Simulation summary

Sr2Nb2O7 (Cmc21) by an optimally tuned hybrid with spin-orbit coupling -> computed E_g 4.75 eV [experiment: band gap 3.9 eV (layered perovskite)]
MgCdSe2 (I-42d) by r2SCANh -> computed E_g 2.67 eV
LaTaF8 (Cccm) by HSE -> computed E_g 7.26 eV
Ti5Ni4In (P4/m) by r²SCAN -> computed E_g 0.00 eV
Li5Ga2Al3O10 (C2/m) by evGW0 -> computed E_g 8.38 eV
Hg3TeI4 (P1) by HSE -> computed E_g 2.14 eV
YPaO4 (P4/mmm) by DD-r2SCANH with spin-orbit coupling -> computed E_g 4.62 eV
Sc2OsSi (Fm-3m) by GGA-PBE -> computed E_g 0.00 eV
LiCoCl2 (R-3m) by r2SCAN+rVV10 -> computed E_g 2.09 eV
BaY2O4 (Pnma) by HSE -> computed E_g 4.84 eV
Ba2Sn (Pnma) by HSE -> computed E_g 0.37 eV
LiNbO3-type MgGeO3 by HSE -> computed E_g 4.64 eV [experiment: MgGeO3 (Pbca): optical gap 5.68 eV (polycrystal, 295 K, diffuse reflectance)]
CsAgF4 (I4/mcm) by r2SCANh -> computed E_g 3.59 eV
elpasolite Cs2NaBiCl6 by HSE -> computed E_g 4.68 eV [experiment: optical gap 3.1 eV (powder, diffuse reflectance)]
Rb2Pb3O7 (C2/m) by HSE -> computed E_g 1.41 eV
ReSbO6 (Ima2) by r²SCAN -> computed E_g 2.62 eV